Computed values

| Compound | Space group | Case | Theory | Result | experiment |
|---|---|---|---|---|---|
| rhombohedral AuBiSSe | #160 | - | DFT-PBEsol | volume 22.2 Å³ per atom | - |
| monoclinic As5Hf5O2 | #12 | - | DFT-PBEsol | mean distance from the As site to its first shell of neighbours 2.771 Å | - |
| orthorhombic AlB5N6 | #38 | under an applied pressure of 1.5 GPa | DFT (LDA) | theoretical smallest direct gap 2.783 eV | - |
| orthorhombic Ca3CdF8 | #65 | -1% [001] uniaxial strain | SevenNet-l3i5 (machine-learned potential) | energy relative to the unstrained cell 0.345 meV/atom; uniaxial stress, positive in tension -0.793 GPa | - |
| FeAl2O4 | Fd-3m | +1% uniaxial strain along [110] | DFT-PBE | volume 9.9 Å³ per atom | unstrained FeAl2O4 (Fd-3m): volume 9.69 Å³/atom (diffraction) |
| orthorhombic Mg3Pd5 | #55 | - | PW91 | theoretical band gap 0.00 eV | - |
| D022 TaAl3 | I4/mmm | +2% uniaxial strain along [001], other dimensions held | EAM (force field) | energy relative to the unstrained cell 2.339 meV/atom; uniaxial stress, positive in tension 2.243 GPa | - |
| monoclinic CuGaO8W2 | #3 | - | DFT-PBEsol | shortest distance from Cu to its first shell of neighbours 2.045 Å; longest distance from Cu to its first shell of neighbours 2.182 Å | - |